- Mg2GaSbN4 (space group Pmn21): HSE calculated VBM–CBM gap 2.68 eV
- zirconium titanium indium nitride (ZrTiInN) (space group No. 164): r²SCAN calculated VBM–CBM gap 0.00 eV
- Ru6Ga5Ge (space group P-3m1): r²SCAN calculated VBM–CBM gap 0.00 eV
- SnGeO4 (space group No. 82): r²SCAN calculated VBM–CBM gap 3.48 eV
- copper indium gallium telluride (Cu2InGaTe4) (space group No. 82): HSE calculated VBM–CBM gap 1.21 eV [lab value: Cu2InGaTe4 (alloy, I-42d): band gap 1.27 eV (film, optical absorption)]
- In2Ag2SeS3 (space group No. 5): HSE calculated VBM–CBM gap 1.34 eV
- BiSr4AsO (space group No. 107): DD-r2SCANH with spin-orbit coupling calculated VBM–CBM gap 1.61 eV
- Be2Ge2As3P (space group No. 5): r²SCAN calculated VBM–CBM gap 0.93 eV
- bismuth titanium niobium oxide (BiTiNbO6) (space group No. 33): HSEsol calculated VBM–CBM gap 3.62 eV
- CaFe2O4-type strontium yttrium oxide: HSE calculated VBM–CBM gap 5.31 eV [lab value: band gap 6.1 eV (vacuum-ultraviolet reflectance)]
- TbSnTe (space group P4/nmm): HSE (remark: 4f levels left out) calculated VBM–CBM gap 0.00 eV
- Ta3O7F (space group No. 65): r2SCANh calculated VBM–CBM gap 2.78 eV